Computed values

| Compound | Symmetry | Case | Method | Remark | Result | experiment |
|---|---|---|---|---|---|---|
| Ca4IrO6 | R-3c | - | HSE06 hybrid DFT | - | theoretical widest DOS gap near the Fermi level EF 2.645 eV; theoretical gap between the highest occupied and lowest unoccupied levels 0.990 eV; largest single-site spin moment (m_max) 0.693 Bohr magnetons | ordered moment 0.42 μB (for Ir, taking the moments' arrangement from a calculation, at 4 K, by neutron diffraction, on a powder) |
| AlSCl | C2/m | Se substituting for S, 1 in 12 | vdW-DF-cx | - | theoretical widest DOS gap near the Fermi level EF 3.657 eV; theoretical gap between the highest occupied and lowest unoccupied levels 3.657 eV | - |
| ZnGa2O4 | Imma | neutral Ga vacancy (4-fold site), 28-atom cell | DD-RSH-CAM | doubtful: the run may have ended in a false, metastable or unconverged electronic or spin state | theoretical widest DOS gap near the Fermi level EF 1.989 eV; theoretical gap between the highest occupied and lowest unoccupied levels 0.000 eV; largest single-site spin moment (m_max) 0.775 Bohr magnetons | - |
| InNbO4 | Pnc2 | Si substituting for In, 1 in 4 | r2SCAN meta-GGA | - | theoretical widest DOS gap near the Fermi level EF 2.946 eV; theoretical gap between the highest occupied and lowest unoccupied levels 0.000 eV | - |
| Cd2Zn5S6Te | R3m | - | HSE06 hybrid DFT | - | theoretical widest DOS gap near the Fermi level EF 1.034 eV; theoretical gap between the highest occupied and lowest unoccupied levels 1.034 eV | - |
| InBiO4 | Cmmm | - | B1WC | - | theoretical widest DOS gap near the Fermi level EF 1.132 eV; theoretical gap between the highest occupied and lowest unoccupied levels 0.238 eV | - |
| tetragonal barium tungsten oxide | - | Mg on the W site, 12.5% Mg | HISS | doubtful | theoretical widest DOS gap near the Fermi level EF 4.372 eV | - |
| Ag3NO3Se | R3c | Bi substituting for Ag, 1 in 12 | TM | - | theoretical widest DOS gap near the Fermi level EF 0.698 eV; theoretical gap between the highest occupied and lowest unoccupied levels 0.084 eV | - |
| B-tantalum(V) oxide | C2/c | Ag on the Ta site, 1 in 8 | HSE06 hybrid DFT | - | theoretical widest DOS gap near the Fermi level EF 2.478 eV; theoretical gap between the highest occupied and lowest unoccupied levels 1.643 eV | undoped Ta2O5 (phase not stated): band gap 3.9 eV |
| RbZn4P3 | R-3m | neutral O interstitial, 32-atom cell | HISS | - | theoretical widest DOS gap near the Fermi level EF 1.527 eV; theoretical gap between the highest occupied and lowest unoccupied levels 1.527 eV | - |
| CuInHfSe4 | Imma | neutral Se vacancy (next to 1 Cu, 1 Hf and 2 In), 28-atom cell | HSE06 hybrid DFT | - | theoretical widest DOS gap near the Fermi level EF 0.372 eV; theoretical gap between the highest occupied and lowest unoccupied levels 0.372 eV | - |
| hafnium trisulphide | P21/m | Ni on the Hf site, 1 in 8 | optB88-vdW | - | theoretical widest DOS gap near the Fermi level EF 0.646 eV; theoretical gap between the highest occupied and lowest unoccupied levels 0.335 eV | undoped HfS3 (ZrSe3 type, P21/m): optical gap 2.8 eV (optical absorption) |
| Sr2CaO3 | Fddd | - | M05 | - | theoretical widest DOS gap near the Fermi level EF 6.154 eV; theoretical gap between the highest occupied and lowest unoccupied levels 6.154 eV | - |
| RbGaBr6 | P1 | - | WC | - | theoretical widest DOS gap near the Fermi level EF 2.096 eV; theoretical gap between the highest occupied and lowest unoccupied levels 2.096 eV | - |
| Rh2O3(II)-type aluminium oxide | - | - | HSE06 hybrid DFT | - | theoretical widest DOS gap near the Fermi level EF 7.409 eV; theoretical gap between the highest occupied and lowest unoccupied levels 7.409 eV | Al2O3 (R-3c): band gap 8.8 eV |
| BeCdSe2 | P-4m2 | neutral F interstitial, 32-atom cell | HSE06 hybrid DFT | - | theoretical widest DOS gap near the Fermi level EF 2.449 eV; theoretical gap between the highest occupied and lowest unoccupied levels 0.000 eV | - |
| Al6As5Sb | R3 | neutral Sb on the As site (site 2 of 3), 48-atom cell | HSE06 hybrid DFT | - | theoretical widest DOS gap near the Fermi level EF 2.074 eV; theoretical gap between the highest occupied and lowest unoccupied levels 2.074 eV | - |
| rhombohedral germanium monotelluride | - | C on the Ge site, 1 in 27 | r2SCANh | - | theoretical widest DOS gap near the Fermi level EF 0.761 eV; theoretical gap between the highest occupied and lowest unoccupied levels 0.761 eV | undoped GeTe (distorted rock salt, R3m): band gap 0.6 eV |
| h-yttrium indate | - | - | v2-sregTM | - | theoretical widest DOS gap near the Fermi level EF 2.290 eV; theoretical gap between the highest occupied and lowest unoccupied levels 2.290 eV | band gap 3.8 eV (powder, diffuse reflectance edge) |
| RbKLi2Se2 | P4mm | - | HSE06 hybrid DFT | - | theoretical widest DOS gap near the Fermi level EF 3.355 eV; theoretical gap between the highest occupied and lowest unoccupied levels 3.355 eV | - |
| Al2B4N5As | R3 | - | DD-PBE0 | - | theoretical widest DOS gap near the Fermi level EF 4.591 eV; theoretical gap between the highest occupied and lowest unoccupied levels 4.591 eV | - |
| Sc5AlN6 | P-3m1 | - | DSH | - | theoretical widest DOS gap near the Fermi level EF 1.325 eV; theoretical gap between the highest occupied and lowest unoccupied levels 1.325 eV | - |
| ZrSnS3Se | Cm | neutral vacancy on the Zr sublattice, 36-atom cell | PBE0 | - | theoretical widest DOS gap near the Fermi level EF 1.767 eV; theoretical gap between the highest occupied and lowest unoccupied levels 1.767 eV | - |
| tetradymite-type Sb2SeTe2 | R-3m | Pb substituting for Sb, 1 in 14 | r2SCAN+rVV10 | - | theoretical widest DOS gap near the Fermi level EF 0.262 eV; theoretical gap between the highest occupied and lowest unoccupied levels 0.000 eV | undoped Sb2SeTe2 (R-3m): band gap 0.34 eV (296 K, optical transmission) |